Computed values

BaCaHf2O6 (P4/mmm) by MACE-MPA-0+D3(BJ) (machine-learned potential) (remark: without LO-TO splitting) → highest phonon wavenumber at q = 0 (without LO–TO splitting) 811 cm^-1
Pb2Se3Sn (P-3m1), at a pressure of 2 GPa by PET-OMAD-S (machine-learned potential) (remark: without LO-TO splitting) → highest phonon wavenumber at q = 0 (without LO–TO splitting) 150 cm^-1
scandium arsenide (Fm-3m), keeping the ScSb lattice by PBE (remark: without LO-TO splitting) → highest phonon wavenumber at q = 0 (without LO–TO splitting) 125 cm^-1
CLi (Immm) by PBE (remark: without LO-TO splitting) → highest phonon wavenumber at q = 0 (without LO–TO splitting) 1883 cm^-1; vs experiment: highest zone-centre phonon 1872 cm⁻¹ (powder, Raman at room temperature)
InSbSeTe2 (Imm2) by PET-MAD-S 1.6 (machine-learned potential) (remark: without LO-TO splitting) → highest phonon wavenumber at q = 0 (without LO–TO splitting) 150 cm^-1
In3N4Y (R-3m) by r2SCAN (remark: without LO-TO splitting) → highest phonon wavenumber at q = 0 (without LO–TO splitting) 587 cm^-1
HfZr2TiO8 (I-42m) by MACE-MPA-0 (machine-learned potential) (remark: without LO-TO splitting) → highest phonon wavenumber at q = 0 (without LO–TO splitting) 720 cm^-1
zinc oxide (F-43m) by PBE (remark: without LO-TO splitting) → highest phonon wavenumber at q = 0 (without LO–TO splitting) 360 cm^-1; vs experiment: ZnO (P63mc): highest zone-centre phonon 551.7 cm⁻¹ (single crystal, 10 K, inelastic neutron scattering)
Cl6Cs2GaLi (Fm-3m) by SevenNet-0 (machine-learned potential) (remark: without LO-TO splitting) → highest phonon wavenumber at q = 0 (without LO–TO splitting) 266 cm^-1
Al2GaN6Sc3 (R3) by PET-OMAD-S (machine-learned potential) (remark: without LO-TO splitting) → highest phonon wavenumber at q = 0 (without LO–TO splitting) 676 cm^-1
Ag3Bi (Pm-3m) by PET-OMAD-S (machine-learned potential) (remark: without LO-TO splitting) → highest phonon wavenumber at q = 0 (without LO–TO splitting) 126 cm^-1
MgTe2Zn (P3m1) by PBEsol (remark: without LO-TO splitting) → highest phonon wavenumber at q = 0 (without LO–TO splitting) 263 cm^-1
GeSi3 (P3m1), keeping the SnSi3 lattice by PET-MAD-S 1.6 (machine-learned potential) (remark: without LO-TO splitting) → highest phonon wavenumber at q = 0 (without LO–TO splitting) 436 cm^-1; vs experiment: Si0.75Ge0.25 (diamond-type random alloy, Fd-3m): highest zone-centre phonon 502 cm⁻¹ (film, 300 K, Raman scattering)
CHfN2V2 (P3m1) by MACE-MPA-0 (machine-learned potential) (remark: without LO-TO splitting) → highest phonon wavenumber at q = 0 (without LO–TO splitting) 524 cm^-1
Mg3O4Zn (Cmmm), (001) in-plane biaxial strain of -3%, no out-of-plane cell relaxation by rigid-ion Morse (force field) (remark: without LO-TO splitting) → highest phonon wavenumber at q = 0 (without LO–TO splitting) 765 cm^-1
Ag3CuNi2Sn2 (P-4m2) by SevenNet-l3i5 (machine-learned potential) (remark: doubtful: it relaxed to a cell whose proportions differ from the given one's by over 8%; without LO-TO splitting) → highest phonon wavenumber at q = 0 (without LO–TO splitting) 184 cm^-1
rhombohedral BTO (R3m), (10-10) plane strained biaxially by +1.6% by rigid-ion Morse (force field) (remark: doubtful; without LO-TO splitting) → highest phonon wavenumber at q = 0 (without LO–TO splitting) 640 cm^-1; vs experiment: unstrained BaTiO3 (R3m): highest zone-centre phonon 522 cm⁻¹ (single crystal, Raman scattering)
rutile tin dioxide, (001) plane strained biaxially by +1% by PET-MAD-S 1.6 (machine-learned potential) (remark: without LO-TO splitting) → highest phonon wavenumber at q = 0 (without LO–TO splitting) 742 cm^-1; vs experiment: unstrained SnO2 (rutile, P42/mnm): highest zone-centre phonon 776 cm⁻¹ (single crystal, B2g, Raman)
Ba2O6TiZr (Fm-3m), at a pressure of 20 GPa by PBE (remark: without LO-TO splitting) → highest phonon wavenumber at q = 0 (without LO–TO splitting) 865 cm^-1
sodium hexafluoroindate (Fm-3m), at a pressure of 5 GPa by LDA (remark: without LO-TO splitting) → highest phonon wavenumber at q = 0 (without LO–TO splitting) 628 cm^-1
hafnium disulfide, two-dimensional (2D) nanosheet by PBE (remark: without LO-TO splitting) → highest phonon wavenumber at q = 0 (without LO–TO splitting) 316 cm^-1
rock-salt RbH (Fm-3m) by vdW-DF-cx (remark: without LO-TO splitting) → highest phonon wavenumber at q = 0 (without LO–TO splitting) 430 cm^-1
Al2NP (P3m1), -1% biaxial strain in the (0001) plane by SevenNet-l3i5 (machine-learned potential) (remark: without LO-TO splitting) → highest phonon wavenumber at q = 0 (without LO–TO splitting) 611 cm^-1
InO3Y (P3m1), keeping the LaYO3 lattice by PBEsol (remark: without LO-TO splitting) → highest phonon wavenumber at q = 0 (without LO–TO splitting) 457 cm^-1; vs experiment: unstrained InO3Y (P63cm): highest zone-centre phonon 611 cm⁻¹ (powder, 295 K, Raman)